Simulation summary

PET-OMat-S (machine-learned potential) predicts that Hf3TiO8 (C2/m) has a volume of 12.2 Å³ per atom. PBEsol gives Ti₃WCN (Imm2, #44) a volume of 12.5 Å³ per atom. LDA gives the Co-Cu-In compound CoCu₄In (F4̄3m, #216) (remark: not the ground state) a calculated band gap of 0.00 eV. PBEsol gives PbN₃Cl (P2₁/m, #11) a calculated band gap of 2.79 eV. PBEsol predicts that HfV₃P₂ (hafnium vanadium phosphide) (I4mm, #107) ((110) in-plane biaxial strain of +1.5%, no out-of-plane cell relaxation) has a density of states within about 0.2 eV of the Fermi level of 0.836 states/eV per atom, an energy relative to the unstrained cell of 9.615 meV/atom and a mean in-plane stress, positive in tension of 7.165 GPa. LDA predicts that AgCNS (Pnnm, #58) has a calculated smallest direct gap of 2.048 eV. r2SCAN predicts that chalcopyrite ZnGeSb₂ has a lattice constant a of 6.118 Å, a lattice constant c of 12.17 Å, a density of 5.565 g/cm³, a mean distance to the nearest neighbour of 2.637 Å and a mean distance from Ge to its 4 nearest neighbours of 2.659 Å. BEEF-vdW predicts that BaTiMnP2O (Pmmm) (on the lattice of BaTiMnAs2O) has a net magnetic moment of 0.53 μB per atom. PET-MAD-S 1.6+D3(BJ) (machine-learned potential) gives TaRuAs (tantalum ruthenium arsenide) (F4̄3m, #216) a shear modulus (Hill average) of 71.16 GPa, a Young's modulus (Hill average) of 190.8 GPa, an elastic constant C11 of 277.1 GPa, an elastic constant C12 of 161.2 GPa, an elastic constant C44 of 81.61 GPa and a Poisson's ratio (Hill average) of 0.341. PET-OMat-S+D3(BJ) (machine-learned potential) predicts that Hg3ZnS2Te2 (Pmm2) (+1.2% biaxial strain in the (001) plane) (remark: without LO-TO splitting) has a highest zone-center phonon frequency of 244 cm⁻¹. r2SCAN gives NaSbTe₂ (R3̄m, #166) a calculated smallest direct gap of 1.274 eV. As measured, NaSbTe2 (alloy, Fm-3m) has a band gap of 0.47 eV. PBEsol+DMFT gives VWAl (Cmcm) a largest lasting moment of a d shell in the paramagnet of 0.120 μB, a largest instantaneous moment of a d shell of 1.787 μB and a mass enhancement of the quasiparticles of 1.130. r2SCAN+D3(BJ) gives HfSnS₂Se₂ (P3̄m1, #164) a calculated smallest direct gap of 1.449 eV. HSEsol predicts that Cu₃AsSe₄ (P4̄3m, #215) (remark: without LO-TO splitting) has a highest zone-center phonon frequency of 254 cm⁻¹. HSE06 predicts that NaAg₂ScCl₆ (sodium silver scandium chloride) (R3̄, #148) (remark: doubtful: it includes the strain energy of another functional's geometry) has an energy of mixing from Na3ScCl6 and Ag3ScCl6 in the R-3 structure of -5.176 meV/atom. HSE06 gives CsRbGeBr₄ (I4mm, #107) ((110) in-plane biaxial strain of +2%, no out-of-plane cell relaxation) a calculated band gap of 1.80 eV. SOGGA predicts that the Zr-Hf-Ru compound ZrHfRu (I4mm, #107) has a density of states within about 0.2 eV of the Fermi level of 0.956 states/eV per atom and a mean Fermi velocity of 3.243 10⁵ m/s. PBEsol predicts that NbRu₃B (niobium ruthenium boride) (Pm3̄m, #221) has a volume of 13.1 Å³ per atom. optB86b-vdW predicts that ordered Cd₂PdGa₀.₅Al₀.₅ (P6̄m2, #187) (with the lattice vectors of Mg₄Pd₂GaAl) has a density of states within about 0.2 eV of the Fermi level of 0.231 states/eV per atom. r2SCAN gives BeZn₃TeS₃ (R3m, #160) (remark: without LO-TO splitting) a highest zone-center phonon frequency of 497 cm⁻¹. PBEsol predicts that Sc2Se3 (Pnma) (remark: without LO-TO splitting) has a highest zone-center phonon frequency of 272 cm⁻¹. r2SCAN+SOC gives LaInSiGe (P3m1, #156) a formation energy of -0.51 eV per atom. GFN1-xTB (tight binding) gives ordered InP₀.₈As₀.₂ (R3m, #160) a lowest optical phonon at the zone centre (negative if imaginary) of 26.08 cm⁻¹. MACE-MPA-0 (machine-learned potential) predicts that Sc₂NO (R3̄m, #166) has a shear modulus (Hill average) of 119.1 GPa, a Young's modulus (Hill average) of 289.4 GPa, an elastic constant C11 of 333.4 GPa, an elastic constant C12 of 90.01 GPa, an elastic constant C13 of 92.92 GPa and an elastic constant C33 of 305.1 GPa.